Computed values

CsCu2I3 in Cmcm, on the r2SCAN+rVV10 structure by r2SCANh → calculated smallest direct gap 3.15 eV
InNd4SbS9 in P43212, r2SCAN-optimized structure by HSE06 (remark: 4f levels left out) → calculated smallest direct gap 3.12 eV
rocksalt lithium chloride, r2SCAN-optimized structure by CAM-B3LYP → calculated smallest direct gap 10.90 eV; vs experiment: band gap 9.4 eV
marcasite ruthenium diphosphide, r2SCAN-optimized structure by LC-ωPBE → calculated smallest direct gap 6.31 eV
alpha-trilithium nitride, r2SCAN-optimized structure by B3LYP → calculated smallest direct gap 2.88 eV
half-Heusler NiDySb by vdW-DF-cx (remark: 4f levels left out) → calculated smallest direct gap 1.23 eV
Tl3VS4 in I-43m, on the r2SCAN+rVV10 structure by HSE06 with spin-orbit coupling → calculated smallest direct gap 2.70 eV; vs experiment: band gap 1.8 eV
CaAl4O7 in C2/c by LAK → calculated smallest direct gap 4.70 eV
orthorhombic SnAg8Se6 by r2SCAN+rVV10 (remark: it relaxed far from the starting structure) → calculated smallest direct gap 0.40 eV; vs experiment: optical gap 0.83 eV (β', 295 K, absorption edge)
PtCaO3 in Cmcm by HSE06+D3 → calculated smallest direct gap 3.35 eV
lanthanum magnesium titanate in P21/c, r2SCAN-optimized structure by B3LYP → calculated smallest direct gap 5.21 eV
Pb2RbBr5 in I4/mcm by r2SCAN, corrected for spin-orbit coupling → calculated smallest direct gap 2.98 eV; vs experiment: optical gap 3.51 eV (tetragonal layered, powder, optical absorption spectroscopy)